Computed values

When a (411)-oriented surface of strontium aluminum oxide (Sr2Al2O5) (Ima2) is calculated with r2SCAN+rVV10 (remark: may be polar), the γ_surf is 1.5 J/m². We ran DFT (r2SCAN) on a (001)-oriented surface of K3Au5Pb intermetallic (Imma) and found that its γ_surf is 0.4 J/m². We ran DFT (r2SCAN) on ZrRh2Au intermetallic (P4/mmm) (remark: the magnetic order is undecided) and found that its net magnetization is 0.1 μB/atom. When stannite Ag2CdGeSe4 (I-42m) is calculated with r2SCAN+rVV10, averaged at 300 K, the mean hole effective mass m_h* is 0.71 m₀. When Ba4VN4 (P-1) is calculated with DD-RSH-CAM with spin-orbit coupling, the calculated energy band gap is 0.3 eV. We ran hybrid DFT (HSE06) on α-silver antimony sulfide (C2/c) and found that its HSE06 hole complexity factor is 3.1, its HSE06 hole effective mass along the lightest direction is 0.93 m₀, its maximum effective mass of holes over all directions with the HSE06 hybrid functional is 1.83 m₀, its smallest HSE06-calculated vertical energy distance from the hole band to the next band near the VB edge is 0.13 eV, its assured HSE06 complexity factor for holes is 2.4 and its assured hole density-of-states effective mass (HSE06) is 1.60 m₀. We ran DFT (r2SCAN) on TiVRe2 intermetallic (Fm-3m) and found that its V/N is 14 Å³ per atom. We ran r2SCAN+rVV10 on a (011)-oriented surface of aluminum titanium oxide (AlTi2O5) (Cmcm) and found that its workfunction is 3.5 eV. We ran r2SCAN, against HSE06's band edges on Mo replacing Te (MoTe) in BaTe2O6 (Cmcm) and found that its defect donor level below the conduction band edge is 2.44 eV, its acceptor transition level relative to the valence band maximum is 2.47 eV and its deepest defect level measured from the nearest band edge is 0.90 eV. We ran DFT (r2SCAN) on a (221)-oriented surface of Ir3Al5 intermetallic (C2/c) and found that its γ_surf is 1.6 J/m². Experimentally, Cu2ZnSiSe4 (Pc) has a band gap of 2.22 eV (wurtz-kesterite, direct). We ran hybrid DFT (HSE06) on wurtz-kesterite copper zinc silicon selenide and found that its calculated smallest direct band-gap energy E_g,dir is 2.07 eV and its calculated band gap with SOC is 1.98 eV. In experiments on MnS (Fm-3m), the volume is 17.82 Å³/atom (diffraction). We ran r2SCAN+U+rVV10 on rock-salt manganese sulfide and found that its V/N is 18 Å³ per atom. When AgAlP2Se6 (C2) is calculated with r2SCAN+rVV10, the bulk modulus B is 32 GPa. We ran a search for hops corrected in HSE06 (with a learned potential, which alone relaxed some or all structures) on yttrium aluminum oxide (YAl3O6) (C2/c) and found that its E_m (H_i, 3D, HSE06) is 1.464 eV. When a (0001)-oriented surface of zinc tantalum oxide (Zn4Ta2O9) (P-3c1) is calculated with HSE06, as a correction to r2SCAN, the electron affinity (EA) from the HSE06 hybrid functional is 2.17 eV and the HSE06 E_vac − E_VBM at the most stable surface is 6.97 eV. When a neutral missing Se atom (VSe) in cesium lanthanum cadmium selenide (CsLaCdSe3) (Cmcm) is calculated with r2SCAN+rVV10, the change in net magnetic moment per vacancy is 0.00 Bohr magnetons.